Calculations on AgAl7 [Fm-3m] with r2SCAN yield a unit-cell parameter a of 8.020 angstrom, a ρ of 3.820 g/cm3 and an avg. NN distance rNN of 2.836 angstrom.
Calculations on Ba3IrO6 [C2/m] with r2SCAN (remark: not the ground state) yield a unit-cell parameter a of 10.49 angstrom, a unit-cell edge length b of 6.073 angstrom, a c-axis length of 6.325 angstrom, a ρ of 6.914 g/cm3, an avg. NN distance rNN of 2.150 angstrom and a conventional-cell β of 123.4 °.
Calculations on Sr2Mg2SiGe [Pmc21] with PBEsol yield a unit-cell parameter a of 4.577 angstrom, a unit-cell edge length b of 8.426 angstrom, a c-axis length of 7.750 angstrom, a ρ of 3.606 g/cm3 and an avg. NN distance rNN of 2.930 angstrom.
Calculations on CuGa2AsSe2 [I-4m2] with r2SCAN yield a unit-cell parameter a of 3.963 angstrom, a c-axis length of 16.93 angstrom, a ρ of 5.446 g/cm3, an avg. NN distance rNN of 2.419 angstrom and a mean bond length at the Se site for 4-fold coordination of 2.430 angstrom.
Calculations on CaWS4 [I41/a] with HSE06 yield a unit-cell parameter a of 6.198 angstrom, a c-axis length of 15.39 angstrom, a ρ of 3.957 g/cm3 and an avg. NN distance rNN of 2.317 angstrom.
With r2SCAN, we obtain for Be2ZnHgS4 [P-42m] (+0.5% equibiaxial strain in (001)) a unit-cell parameter a of 5.223 angstrom, a c-axis length of 5.369 angstrom, a ρ of 4.673 g/cm3, an avg. NN distance rNN of 2.227 angstrom, a shortest Zn nearest-neighbour distance of 2.349 angstrom and a longest Zn bond length in the first coordination shell of 2.349 angstrom.
With r2SCAN, we obtain for Al3P2As [C222] (external pressure of 1.5 GPa) a unit-cell parameter a of 5.508 angstrom, a unit-cell edge length b of 16.52 angstrom, a c-axis length of 5.508 angstrom, a ρ of 2.886 g/cm3, an avg. NN distance rNN of 2.374 angstrom and a shortest P nearest-neighbour distance of 2.362 angstrom.
With r2SCAN+D3(BJ), we obtain for W2SnS3Se3 [Cm] (-1.6% equibiaxial strain in (001)) a unit-cell parameter a of 17.67 angstrom, a unit-cell edge length b of 3.296 angstrom, a c-axis length of 6.676 angstrom, a ρ of 7.365 g/cm3, an avg. NN distance rNN of 2.487 angstrom and a shortest S nearest-neighbour distance of 2.449 angstrom.
Calculations on β-NaS (+1% equibiaxial strain in (0001)) with PBEsol yield a unit-cell parameter a of 4.501 angstrom, a c-axis length of 9.991 angstrom, a ρ of 2.086 g/cm3, an avg. NN distance rNN of 2.522 angstrom, a shortest S nearest-neighbour distance of 2.158 angstrom and a longest S bond length in the first coordination shell of 2.158 angstrom. In experiments on unstrained NaS (β, Li2O2 type, P63/mmc), a = 4.494, c = 10.228 Å (X-ray diffraction) and the density is 2.05 g/cm³.
Calculations on Cl3F [Cmc21] (at 6 GPa) with HSE06+D3 yield a unit-cell parameter a of 5.929 angstrom, a unit-cell edge length b of 7.537 angstrom, a c-axis length of 6.790 angstrom, a ρ of 2.744 g/cm3, an avg. NN distance rNN of 1.828 angstrom and a shortest Cl nearest-neighbour distance of 1.690 angstrom.
Calculations on CaMg2Al2N4 [Cm] with r2SCAN yield a unit-cell parameter a of 11.29 angstrom, a unit-cell edge length b of 3.264 angstrom, a c-axis length of 8.027 angstrom, a ρ of 3.067 g/cm3, an avg. NN distance rNN of 1.994 angstrom and a conventional-cell β of 133.3 °.
Calculations on delafossite YCuO2 [R-3m] (-2% equibiaxial strain in (11-20)) with r2SCAN yield a unit-cell parameter a of 3.496 angstrom, a c-axis length of 16.66 angstrom, a ρ of 5.115 g/cm3, an avg. NN distance rNN of 1.901 angstrom, a shortest Y nearest-neighbour distance of 2.248 angstrom and a longest Y bond length in the first coordination shell of 2.275 angstrom. Measurements on unstrained YCuO2 (3-layer polytype, R-3m) find a = 3.53, c = 17.13 Å (powder).
With r2SCAN, we obtain for CsTlZrF6 [P312] a unit-cell parameter a of 6.648 angstrom, a ρ of 4.211 g/cm3 and an avg. NN distance rNN of 2.216 angstrom.
With r2SCAN, we obtain for SrAu2Al2 [I4/mmm] a unit-cell parameter a of 4.348 angstrom, a c-axis length of 11.37 angstrom, a ρ of 8.273 g/cm3 and an avg. NN distance rNN of 2.747 angstrom.
With r2SCAN, we obtain for CaRu2C2 [Fddd] a unit-cell parameter a of 6.164 angstrom, a unit-cell edge length b of 8.913 angstrom, a c-axis length of 9.785 angstrom, a ρ of 6.579 g/cm3 and an avg. NN distance rNN of 2.166 angstrom.
With PBEsol, we obtain for CrFe2Si [I4/mmm] (remark: doubtful: a label or description may not fit the structure that was computed) a unit-cell parameter a of 3.813 angstrom and a c-axis length of 5.801 angstrom.
With r2SCAN, we obtain for InGa5P3Sb3 [P3m1] (external pressure of 1 GPa) a unit-cell parameter a of 4.104 angstrom, a c-axis length of 20.53 angstrom, a ρ of 5.111 g/cm3, an avg. NN distance rNN of 2.480 angstrom, a shortest Sb nearest-neighbour distance of 2.567 angstrom and a longest Sb bond length in the first coordination shell of 2.705 angstrom.
With r2SCAN, we obtain for FeGe2 [I4/mcm] (at 6 GPa) a unit-cell parameter a of 5.814 angstrom, a c-axis length of 4.838 angstrom, a ρ of 8.169 g/cm3, an avg. NN distance rNN of 2.480 angstrom, a shortest Ge nearest-neighbour distance of 2.510 angstrom and a longest Ge bond length in the first coordination shell of 3.110 angstrom. When FeGe2 (tetragonal, I4/mcm) at ambient pressure is measured, a = 5.9, c = 4.94 Å and the density is 7.7 g/cm³.
Calculations on NiAs-type TiSe (+1% equibiaxial strain in (11-20)) with r2SCAN yield a unit-cell parameter a of 3.444 angstrom, a c-axis length of 6.814 angstrom, a ρ of 6.077 g/cm3, an avg. NN distance rNN of 2.608 angstrom, a shortest Ti nearest-neighbour distance of 2.608 angstrom and a longest Ti bond length in the first coordination shell of 2.618 angstrom. Experiment gives unstrained TiSe (NiAs type, P63/mmc) a = 3.572, c = 6.205 Å.
Calculations on Cs2NaLuCl6 double perovskite [Fm-3m] with HSE06 yield a unit-cell parameter a of 10.77 angstrom, a ρ of 3.601 g/cm3 and an avg. NN distance rNN of 2.855 angstrom. As measured, Cs2NaLuCl6 (Fm-3m) has a = 10.655 Å (X-ray powder diffraction).
Calculations on TiNb2Mo2N5 [P3m1] with r2SCAN yield a unit-cell parameter a of 2.906 angstrom, a c-axis length of 14.10 angstrom, a ρ of 7.982 g/cm3 and an avg. NN distance rNN of 2.175 angstrom.
With r2SCAN, we obtain for GaAl3N3P [Amm2] (-1.5% uniaxial strain along [010]) a unit-cell parameter a of 3.293 angstrom, a unit-cell edge length b of 6.598 angstrom, a c-axis length of 9.315 angstrom, a ρ of 3.671 g/cm3, an avg. NN distance rNN of 1.980 angstrom and a shortest P nearest-neighbour distance of 2.169 angstrom.
Calculations on MgCd3SeTe3 [R3m] with r2SCAN yield a unit-cell parameter a of 4.536 angstrom, a c-axis length of 44.49 angstrom, a ρ of 5.174 g/cm3 and an avg. NN distance rNN of 2.759 angstrom.
Calculations on Ca6AgAuIn4 [I4/mmm] with PBEsol yield a unit-cell parameter a of 5.270 angstrom, a c-axis length of 22.45 angstrom, a ρ of 5.352 g/cm3 and an avg. NN distance rNN of 3.201 angstrom.
With HSE06, we obtain for orthorhombic LaTaO4 a unit-cell parameter a of 3.940 angstrom, a unit-cell edge length b of 14.80 angstrom, a c-axis length of 5.636 angstrom, a ρ of 7.759 g/cm3, an avg. NN distance rNN of 2.019 angstrom and a shortest La nearest-neighbour distance of 2.381 angstrom. Measurements on it find a = 3.931, b = 14.793, c = 5.618 Å (diffraction, on the paper's own axes).
Calculations on In5P3AsSb [Cm] (+2.25% biaxial strain in the (001) plane) with r2SCAN yield a unit-cell parameter a of 14.55 angstrom, a unit-cell edge length b of 4.392 angstrom, a c-axis length of 10.50 angstrom, a ρ of 5.002 g/cm3, an avg. NN distance rNN of 2.614 angstrom and a shortest In nearest-neighbour distance of 2.571 angstrom.
With r2SCAN, we obtain for Li3Cl2At [Imm2] (+2.4% equibiaxial strain in (001)) a unit-cell parameter a of 4.325 angstrom, a unit-cell edge length b of 12.95 angstrom, a c-axis length of 5.344 angstrom, a ρ of 3.348 g/cm3, an avg. NN distance rNN of 2.457 angstrom and a shortest Li nearest-neighbour distance of 2.365 angstrom.
With r2SCAN, we obtain for RbCd4P2As [R-3m] (+1.5% equibiaxial strain in (0001)) a unit-cell parameter a of 4.474 angstrom, a c-axis length of 36.73 angstrom, a ρ of 5.259 g/cm3, an avg. NN distance rNN of 2.734 angstrom, a shortest P nearest-neighbour distance of 2.569 angstrom and a longest P bond length in the first coordination shell of 2.621 angstrom.
With r2SCAN, we obtain for HfFeNiSi2 [I-4m2] (uniaxial strain ε = -1.6% along [001]) a unit-cell parameter a of 3.729 angstrom, a c-axis length of 9.474 angstrom, a ρ of 8.804 g/cm3, an avg. NN distance rNN of 2.358 angstrom, a shortest Si nearest-neighbour distance of 2.228 angstrom and a longest Si bond length in the first coordination shell of 2.296 angstrom.
With r2SCAN, we obtain for InCdGaF6 [P312] (+1.2% equibiaxial strain in (0001)) a unit-cell parameter a of 5.674 angstrom, a c-axis length of 5.518 angstrom, a ρ of 4.435 g/cm3, an avg. NN distance rNN of 2.038 angstrom, a shortest Ga nearest-neighbour distance of 1.908 angstrom and a longest Ga bond length in the first coordination shell of 1.908 angstrom.
Calculations on Nb7Au [P4/mmm] (at 4 GPa) with r2SCAN yield a unit-cell parameter a of 6.472 angstrom, a c-axis length of 3.348 angstrom, a ρ of 10.03 g/cm3, an avg. NN distance rNN of 2.815 angstrom, a shortest Au nearest-neighbour distance of 2.876 angstrom and a longest Au bond length in the first coordination shell of 3.348 angstrom.
Calculations on MnRuNiGa [I-4m2] with r2SCAN yield a unit-cell parameter a of 4.164 angstrom, a c-axis length of 5.887 angstrom, a ρ of 9.255 g/cm3, an avg. NN distance rNN of 2.549 angstrom and a mean bond length at the Ru site for 8-fold coordination of 2.550 angstrom.